Calculated properties

r²SCAN+D3(BJ)-ATM run on C8H6F3NO [#2] finished: volume = 9.8 Å³ per atom [measured: volume = 10.30 Å³/atom (150 K, diffraction)]